Computed values

GGA-PBE run on titania-II [Pbcn, #60], ε_biax = -0.75% in the (100) plane finished: a-axis lattice constant = 4.618 Å, unit-cell parameter b = 5.534 Å, lattice constant c = 4.894 Å, density = 4.242 g/cm^3, avg. NN distance rNN = 1.879 Å, shortest center-to-vertex distance in the O coordination polyhedron = 1.879 Å; vs measured: TiO2 (Pbcn): a = 4.531, b = 5.501, c = 4.906 Å (powder, on the paper's own axes); unstrained TiO2 (α-PbO2 type, Pbcn): density 4350 kg/m³ (theoretical density from unit cell)
rVV10 run on Hg2 S1 Se1 [P4/mmm, #123] finished: formation energy from the elements = -0.04 eV atom⁻¹
GGA-PBEsol run on Cu1 O6 Zn5 [P3m1, #156] finished: density = 5.766 g/cm^3, avg. NN distance rNN = 1.958 Å, a-axis lattice constant = 3.218 Å, lattice constant c = 15.62 Å, average distance from the Cu site to its 4 nearest neighbors = 1.957 Å
GW (G0W0@PBE) run on lithium hydroxide [P4/nmm, #129] finished: theoretical smallest direct gap = 7.548 eV
LDA run on TaSiC2 [Pm] finished: a-axis lattice constant = 5.661 Å, unit-cell parameter b = 3.182 Å, lattice constant c = 13.15 Å, density = 8.170 g/cm^3, avg. NN distance rNN = 1.919 Å, conventional-cell β = 91.26 deg
GGA-PBEsol run on Hf2 Ni1 Pt1 Sn2 [R3m, #160] finished: mean atomic volume = 19.6 Å³/atom
GGA-PBEsol run on Ge1 O6 Si2 [C2, #5], +2.4% uniaxial strain parallel to [100] finished: mean atomic volume = 13.2 Å³/atom
GGA-PBE run on B3 P4 Sb1 [R3m, #160], at 3 GPa finished: a-axis lattice constant = 3.168 Å, lattice constant c = 39.76 Å, density = 4.009 g/cm^3, avg. NN distance rNN = 2.023 Å, mean first-shell distance at the Sb site = 2.612 Å
LDA run on In2GaAlO6 [R3], +2.4% biaxial strain in the (0001) plane, other dimensions held finished: theoretical smallest direct gap = 1.543 eV
PET-OMat-S (machine-learned potential) run on FePtPdNi [R3m], +1% biaxial strain in the (10-10) plane finished: strain energy = 2.461 meV per atom, avg. in-plane stress (+ = tension) = 2.846 GPa
GGA-PBE run on yavapaiite-type BaSnP2O8, -3% uniaxial strain parallel to [010] finished: CBM effective mass = 0.69 mₑ
r²SCAN run on Hf1 O6 Pb2 Ta1 [P4/mmm, #123] finished: average DOS within approximately ±0.2 eV of the Fermi level = 0.325 states/eV per atom